tetragonal RbCuCrS4 (I-4) was studied in r²SCAN, where its theoretical minimum direct band gap equals 0.96 eV.
RbAs (P212121) was studied in HSE06, where its theoretical minimum direct band gap equals 1.29 eV.
hexagonal GeSb4Te7 (P-3m1) was studied in HSE06, where its theoretical minimum direct band gap equals 0.42 eV.
Cs2HgNiCl6 (I4/mmm) was studied in HSE06, where its theoretical minimum direct band gap equals 2.66 eV.
Within HSE06, tetragonal CaLuAlO4 (I4mm) is found to have a theoretical minimum direct band gap of 6.13 eV.
IrSeI (F-43m) was studied in HSE06, where its theoretical minimum direct band gap equals 2.04 eV.
tetragonal Be2AlF7 (P-4m2) was studied in HSE06, where its theoretical minimum direct band gap equals 10.48 eV.
Within HSE06, tetragonal Na3PS4 is found to have a theoretical minimum direct band gap of 3.32 eV. As measured, Na3PS4 (P-421c) has a band gap of 4.05 eV (powder, UV-vis diffuse reflectance).